DFT results

## Ga2PdRh4Fe in P4/mmm, No. 123
r2SCAN results
cell volume per atom: 13.8 A^3/atom

## AlZrSc6 in Cmmm, No. 65
r2SCAN results
cell volume per atom: 23.3 A^3/atom

## TiAgNa2F8 in Cmmm, No. 65
r2SCAN results
cell volume per atom: 13.9 A^3/atom

## Cu6SrSi4 in P-6m2, No. 187
r2SCAN results
cell volume per atom: 14.3 A^3/atom

## In5LiO8 in F-43m, No. 216
r2SCAN results
cell volume per atom: 13.2 A^3/atom

## Ni2ErP2 in I4/mmm, No. 139
r2SCAN results
cell volume per atom: 13.7 A^3/atom

## VFe2Se4 in C2/m, No. 12
r2SCAN+rVV10 results
cell volume per atom: 19.1 A^3/atom

## Al3W2Sc4C3 in C2/c, No. 15
r2SCAN results
cell volume per atom: 15.4 A^3/atom

## U2N3 in Ia-3
r2SCAN results
cell volume per atom: 15.4 A^3/atom
lab value: volume = 15.31 Å³/atom (diffraction)

## Pt3NiCr in Cmcm, No. 63
r2SCAN results
cell volume per atom: 14.0 A^3/atom

## GaAu2Pd5 in I4/mmm, No. 139
r2SCAN results
cell volume per atom: 15.4 A^3/atom

## Pu2F5 in Ibam, No. 72
r2SCAN+U results
cell volume per atom: 13.7 A^3/atom

## BaMn2TiSi2O10 in P21/m
r2SCAN+U results
cell volume per atom: 12.7 A^3/atom

## Zr2ScSb2 in P4/mbm, No. 127
r2SCAN results
cell volume per atom: 23.0 A^3/atom

## Mn3CrP4O16 in Pm, No. 6
r2SCAN+U results
cell volume per atom: 11.2 A^3/atom

## Np2UK2S6 in C2/m, No. 12
r2SCAN+rVV10 results
cell volume per atom: 29.1 A^3/atom

## Cs4MnSe4 in Ccce
r2SCAN+rVV10 results
cell volume per atom: 39.5 A^3/atom

## RbKPt2O4 in Amm2
r2SCAN results
cell volume per atom: 20.7 A^3/atom

## Re2YBa4O12 in R-3m, No. 166
r2SCAN results
cell volume per atom: 14.6 A^3/atom

## AcY2Tl3Se6 in C2/m, No. 12
r2SCAN+rVV10 results
cell volume per atom: 30.3 A^3/atom

## C8H16Br2CuN8O2 in P21/c, No. 14
r2SCAN+rVV10 results
cell volume per atom: 10.3 A^3/atom

## CoFe5Ge6 in P2/m, No. 10
r2SCAN results
cell volume per atom: 14.5 A^3/atom

## murdochite-type MnMg6O8
r2SCAN+U results
cell volume per atom: 9.8 A^3/atom

## SnPt2Mg3Ca2 in Cm, No. 8
r2SCAN results
cell volume per atom: 22.5 A^3/atom

## U2CuNa2S6 in C2/c, No. 15
r2SCAN results
cell volume per atom: 24.7 A^3/atom

## SnKRbBr4 in I4mm, No. 107
r2SCAN+rVV10 results
cell volume per atom: 39.4 A^3/atom

## Pd5MgTe in P4/mmm, No. 123
r2SCAN results
cell volume per atom: 17.0 A^3/atom

## Mn21Si2C6 in R3, No. 146
r2SCAN results
cell volume per atom: 10.4 A^3/atom

## kamchatkite (KCu3O9S2Cl) in Pnma, No. 62
r2SCAN+U results
cell volume per atom: 13.8 A^3/atom
lab value: KCu3O9S2Cl (Pna21): volume = 13.70 Å³/atom (diffraction)

## GaRuCoTa in F-43m, No. 216
r2SCAN results
cell volume per atom: 13.9 A^3/atom

## AlBiTe3 in P21/m, No. 11
r2SCAN+rVV10 results
cell volume per atom: 36.6 A^3/atom

## NiZr3 in Cmcm, No. 63
r2SCAN results
cell volume per atom: 19.9 A^3/atom